{"compound": "LaIn3", "space_group": "Pm-3m", "method": "r²SCAN", "remark": "doubtful", "mean magnitude of the group velocity on the Fermi surface [10⁵ m/s]": 6.166}
{"compound": "3C-SiC", "system": "+2.4% [001] uniaxial strain", "method": "GW (G₀W₀@PBE)", "theoretical lowest direct band-gap energy E_dir [eV]": 5.558, "measured": "unstrained SiC (3C, F-43m): smallest direct gap = 6.0 eV (298 K)"}
{"compound": "Cl6 Co1 Ni2", "system": "2D form", "method": "vdW-DF2", "largest atomic spin magnetic moment [μ_B]": 2.557}
{"compound": "Ca3WO6", "space_group": "R-3", "method": "rSCAN", "remark": "doubtful", "m_h* (harmonic average over directions) [m₀]": 4.033}
{"compound": "Au1 Bi1 Cu1 Sn1", "space_group": "P3m1", "system": "+1% biaxial strain parallel to (11-20)", "method": "GGA-PBE", "mean density of states in a window of roughly ±0.2 eV centred on E_F [states/eV per atom]": 0.449, "mean magnitude of the group velocity on the Fermi surface [10⁵ m/s]": 7.956, "strain energy per atom [meV/atom]": 1.270, "half-trace of the in-plane stress tensor (compression negative) [GPa]": 0.856}
{"compound": "C2 Hg1 Ti2", "space_group": "P4mm", "method": "MACE-MPA-0 (machine-learned potential)", "wavenumber of the lowest-lying optical phonon at the Brillouin zone centre (negative if imaginary) [cm^-1]": -33.68}
{"compound": "Al4 Mo6 Nb5 Ta1", "space_group": "C2", "system": "-1.2% biaxial strain parallel to (001)", "method": "SevenNet-l3i5 (machine-learned potential)", "strain energy per atom [meV/atom]": 5.501, "half-trace of the in-plane stress tensor (compression negative) [GPa]": -4.509}
{"compound": "Zn2SeTe", "space_group": "P3m1", "system": "-0.5% biaxial strain in the (11-20) plane", "method": "Stillinger-Weber (force field)", "strain energy per atom [meV/atom]": 0.506, "half-trace of the in-plane stress tensor (compression negative) [GPa]": -0.642}
{"compound": "O5 Sb1 Ta1", "space_group": "P1", "system": "P1 ordering, 67% unlike pairs", "method": "SevenNet-l3i5 (machine-learned potential)", "formation energy [eV/atom]": -2.03}
{"compound": "Al1 Ba2 O6 Sb1", "space_group": "P4/mmm", "method": "GGA-PBE", "electron band mass [m₀]": 0.23}
{"compound": "ZnSiO3", "space_group": "Cm", "system": "-1% biaxial strain in the (001) plane", "method": "rigid-ion Morse (force field)", "atomic volume [Å³/atom]": 9.9, "measured": "unstrained ZnSiO3 (C2/c): volume = 11.05 Å³/atom (diffraction)"}
{"compound": "Al1 As1 B2 P2", "space_group": "P3m1", "method": "GGA-PBE", "formation energy [eV/atom]": -0.15}
{"compound": "Cd1 Mg1 O6 Sn2", "space_group": "R3", "method": "GGA-PBEsol", "electron band mass [m₀]": 0.21}
{"compound": "Ca3 Mn2 O7", "space_group": "Cmcm", "system": "-3.6% [001] uniaxial strain", "method": "GGA-PBE", "theoretical bandgap [eV]": 0.53, "measured": "unstrained Ca3 Mn2 O7 (Cmc21): band gap = 1.29 eV (polycrystal, 295 K, diffuse reflectance)"}
{"compound": "Bi1 Sb1 Se4 Sn1", "space_group": "R3m", "method": "DFT-LDA", "formation energy [eV/atom]": -0.36}
{"compound": "Ag3 I1 S1", "space_group": "R32", "method": "PET-OMAD-S+D3(BJ) (machine-learned potential)", "atomic volume [Å³/atom]": 22.0, "measured": "Ag3 I1 S1 (R3): volume = 23.06 Å³/atom (diffraction)"}
{"compound": "Pd4 Y3", "space_group": "R-3", "system": "+4.5% [0001] uniaxial strain", "method": "DFT-LDA", "mean density of states in a window of roughly ±0.4 eV centred on E_F [states/eV per atom]": 0.520, "strain energy per atom [meV/atom]": 12.69, "uniaxial tensile stress (negative in compression) [GPa]": 4.428}
{"compound": "ordered Sc0.5Al0.5N", "space_group": "P3m1", "method": "PET-MAD-S 1.6 (machine-learned potential)", "wavenumber of the lowest-lying optical phonon at the Brillouin zone centre (negative if imaginary) [cm^-1]": 111.4}
{"compound": "Cr1 Mo1 O6", "system": "2D form, both in-plane lattice constants changed by -1%", "method": "HSE", "remark": "doubtful", "VBM depth below vacuum [eV]": 9.71}
{"compound": "O6 Si2 Sn1", "space_group": "C2", "method": "GGA-PBE", "theoretical bandgap [eV]": 3.26}
{"compound": "TiAl", "space_group": "P-6m2", "system": "-1% biaxial strain in the (0001) plane", "method": "DFT-LDA", "wavenumber of the lowest-lying optical phonon at the Brillouin zone centre (negative if imaginary) [cm^-1]": 188.7}
{"compound": "Fe1 O6 Sr3 Ti1", "space_group": "R-3c", "method": "r²SCAN", "largest atomic spin magnetic moment [μ_B]": 3.630}
{"compound": "Cs1 Li1 O6 Ta2", "space_group": "Fm-3m", "method": "MACE-MPA-0 (machine-learned potential)", "remark": "without LO-TO splitting", "maximum zone-center phonon frequency (no LO-TO splitting) [cm^-1]": 838}
{"compound": "InGaAlAs3", "space_group": "P3m1", "method": "revTPSS", "atomic volume [Å³/atom]": 24.7}
{"compound": "N4 O6 Ti5 Zr1", "space_group": "Cm", "system": "ε_biax = +1% in the (001) plane, all other strains zero", "method": "GGA-PBE", "theoretical lowest direct band-gap energy E_dir [eV]": 1.734}
{"compound": "Cd1 Ge2 Mg1 O6", "space_group": "Pmn21", "method": "PET-OMAD-S (machine-learned potential)", "remark": "without LO-TO splitting", "maximum zone-center phonon frequency (no LO-TO splitting) [cm^-1]": 723}
{"compound": "Al2 Bi1 O6 Sc1", "space_group": "P4/mmm", "method": "DFT-LDA", "atomic volume [Å³/atom]": 9.8}
{"compound": "Cs2AuF4", "space_group": "I4/mmm", "system": "+1.2% biaxial strain in the (001) plane", "method": "PET-MAD-S 1.6 (machine-learned potential)", "strain energy per atom [meV/atom]": 1.144, "half-trace of the in-plane stress tensor (compression negative) [GPa]": 0.692}
{"compound": "Hf2 K1 La1 O6", "space_group": "Amm2", "method": "WC", "formation energy [eV/atom]": -3.47}
{"compound": "Ta1 W5", "space_group": "Cmmm", "method": "GGA-PBE", "formation energy [eV/atom]": -0.07}
{"compound": "Al1 La1 Pb1", "space_group": "I41md", "system": "with the lattice vectors of LaAlGe", "method": "r²SCAN", "mean nearest-neighbour distance [Å]": 2.744, "mean bond length between the Pb site and its 3 nearest neighbours [Å]": 2.492}
{"compound": "Hf4TiCN4", "space_group": "R3m", "system": "-1.5% biaxial strain in the (0001) plane", "method": "MACE-MPA-0 (machine-learned potential)", "strain energy per atom [meV/atom]": 8.673, "half-trace of the in-plane stress tensor (compression negative) [GPa]": -8.245}